MEAM (force field) run on ZrAg (R-3m) finished: V/N = 20 Å³ per atom [lab value: ZrAg (P4/nmm): volume 19.85 Å³/atom (diffraction)]
DFT (PBE) run on 3C-AlN, [001] axis strained uniaxially by -2% finished: energy relative to the unstrained structure = 2.327 meV atom⁻¹, uniaxial stress σ (positive in tension) = -3.324 GPa
DFT (PBE) run on GeTiO4 (F-43m), under biaxial strain of -1.5% in the (001) plane finished: V/N = 23 Å³ per atom
DFT-LDA run on cubic ZrO2 finished: G_VRH = 117.0 GPa, Hill Young's modulus EH = 306.6 GPa, elastic stiffness constant C11 = 573.6 GPa, elastic stiffness constant C12 = 118.3 GPa, elastic stiffness constant C44 = 72.30 GPa [lab value: Young's modulus 200 GPa (cubic, ceramic, 293 K), C11 410 GPa (cubic, single crystal, Y2O3-stabilised, 4-20 wt% Y2O3), C12 110 GPa (cubic, single crystal), C44 60 GPa (cubic, single crystal, Y2O3-stabilised, 4-20 wt% Y2O3); ZrO2 (monoclinic, P21/c): shear modulus 96.3 GPa (polycrystal, 298 K)]
MACE-MPA-0 (machine-learned potential) run on InGa2P2As (Imm2), [100] axis strained uniaxially by -1.2% finished: V/N = 24 Å³ per atom
RPBE run on Sr2ZrHfO6 (P4mm) (remark: doubtful: it includes the strain energy of another functional's geometry) finished: ΔE relative to P4/mmm = -2.04 meV atom⁻¹
PET-OMat-S (machine-learned potential) run on MgZnO2 (P3m1), -2% biaxial strain in the (0001) plane finished: energy relative to the unstrained structure = 6.321 meV atom⁻¹, average in-plane normal stress (+ tensile, − compressive) = -4.201 GPa
TPSS run on Hf4ZrC2N3 (Imm2), +1% biaxial strain in (001), no Poisson relaxation finished: calculated band gap = 0.0 eV
PBE+D3(BJ) run on WRuO4 (P-6m2) finished: E_f = -1.1 eV atom⁻¹
revPBE run on InTaCl8 (P2) finished: calculated Eg^dir = 2.593 eV
DFT (PBE) run on HfCrSi (Pnma) finished: E_f = -0.6 eV atom⁻¹
r2SCAN meta-GGA run on HfZr2N3 (C2/m), -3% uniaxial strain along [001], other dimensions held finished: DOS near EF (about ±0.4 eV) = 0.301 states/eV per atom, energy relative to the unstrained structure = 16.88 meV atom⁻¹, uniaxial stress σ (positive in tension) = -15.46 GPa
revPBE run on Pb3SnS2Se2 (Pmmm) finished: lowest Γ-point phonon frequency excluding acoustic modes (imaginary reported as negative) = -93.35 cm⁻¹
r2SCAN meta-GGA run on TaWS4, 2D form, under an in-plane biaxial strain of +4.5% finished: lowest Γ-point phonon frequency excluding acoustic modes (imaginary reported as negative) = 110.2 cm⁻¹
DFT (PBE) run on La2YLuO6 (Pm), -1.5% uniaxial strain along [100] (remark: doubtful) finished: mh* (harmonic average over directions) = 6.364 m₀
DFT-LDA run on MnBi2Se2Te2 (R3m), under biaxial strain of +2% in the (0001) plane finished: total magnetic moment per atom = 0.7 μB per atom